DFT results

[GGA-PBEsol] Ca2S6Sc3 (space group #12): volume per atom = 20.7 A^3/atom
[HSE06+D3] Hf2Se10Sn2Zr (space group #164), (0001) biaxial strain, ε = +1%: volume per atom = 26.5 A^3/atom
[PET-OMat-S (machine-learned potential)] HfPt4Sb4Ti2 (space group #40): volume per atom = 22.3 A^3/atom
[PET-OMat-S (machine-learned potential)] ScRhSnAl4 (space group P4/mmm): volume per atom = 18.2 A^3/atom
[BEEF-vdW] Ga5N2PSb2 (space group #160), P = 10 GPa: volume per atom = 17.1 A^3/atom
[SevenNet-0 (machine-learned potential)] Cu3Pd8 (space group #12): volume per atom = 14.6 A^3/atom
[HSE] AlNiTi6 (space group #200), (001) biaxial strain, ε = +1%: volume per atom = 15.9 A^3/atom
[GGA-PBEsol] As6CdSb2Si4Zn3 (space group #1): volume per atom = 23.4 A^3/atom
[SevenNet-0 (machine-learned potential)] LiTiPb2O6 (space group R3), +3% uniaxial strain along [1-100]: volume per atom = 13.1 A^3/atom
[r²SCAN+rVV10] SrNb6O16 (space group Amm2): volume per atom = 12.8 A^3/atom
[r²SCAN] Cd2Hg4S3Se3 (space group #8), (100) biaxial strain, ε = -0.8%: volume per atom = 27.5 A^3/atom
[PET-OMAD-S+D3(BJ) (machine-learned potential)] C2H8N2 (space group #14), P = 2 GPa: volume per atom = 5.9 A^3/atom; vs experimental value: C2H8N2 (P21/c) at ambient pressure: volume = 7.22 Å³/atom (296 K, diffraction)